DFT results

rock-salt TbAs, +1% axial strain along [110] at fixed cross-section
functional: DFT-PBEsol
average nearest-neighbor distance ⟨dNN⟩: 2.880 Å
d_min(As–first shell): 2.880 Å
longest As bond length in the first coordination shell: 2.894 Å

B1-MoN
functional: DFT-PBEsol
density of states N(E) averaged over approximately EF ± 0.2 eV: 0.801 states/eV per atom
mean carrier speed at the Fermi energy: 6.319 10⁵ m/s
ΔE (vs. P63mc phase): 396.2 meV atom⁻¹

MgScSe2I in I-4m2, at 3 GPa
functional: GLLB-SC
computed direct band gap: 3.739 eV

Zr4Se5S3 in No. 8
functional: rev-vdW-DF2
enthalpy of formation: -1.34 eV per atom

Co6Cd2CN in No. 123
functional: DFT-r2SCAN
density of states N(E) averaged over approximately EF ± 0.2 eV: 0.545 states/eV per atom
electron spin polarization in an energy window around EF: -51.61 %
maximum local spin moment: 1.658 μB

SnSi3O8 in No. 12, P = 9 GPa
functional: WC
computed direct band gap: 3.710 eV

TiSnS4, 2D form, +2% equibiaxial in-plane strain
functional: DFT-HSE06
VBM depth below vacuum: 7.14 eV

ScInN2 in No. 166
functional: rev-vdW-DF2
enthalpy of formation: -1.01 eV per atom

ScIn3O6 in No. 146, (0001) plane strained biaxially by +1.6%, remaining dimensions unchanged
functional: DFT-PBEsol
remark: doubtful
hole effective mass (harmonic mean over directions): 2.133 m0

GaBP2 in No. 160
functional: PBE0@PBE
computed electronic band gap: 1.79 eV

TaCo2Al in No. 123
functional: DFT-PBE
ρ0λ averaged over transport directions: 8.572 10⁻¹⁶ Ω m²
basal-plane resistivity scaling figure of merit (ρ0λ): 8.607 10⁻¹⁶ Ω m²
ρ0 × λ (∥ c): 8.504 10⁻¹⁶ Ω m²
Voigt-Reuss-Hill Poisson ratio ν_VRH: 0.304
isotropic aggregate VP: 5.525 km s⁻¹
transverse sound velocity vt of the polycrystalline aggregate: 2.932 km s⁻¹

Sb2Te3 in R-3m
functional: PBE+D4
remark: without LO-TO splitting
top zone-centre optical mode: 167 cm-1
experiment: highest zone-centre phonon = 165 cm⁻¹ (rhombohedral, Raman spectroscopy)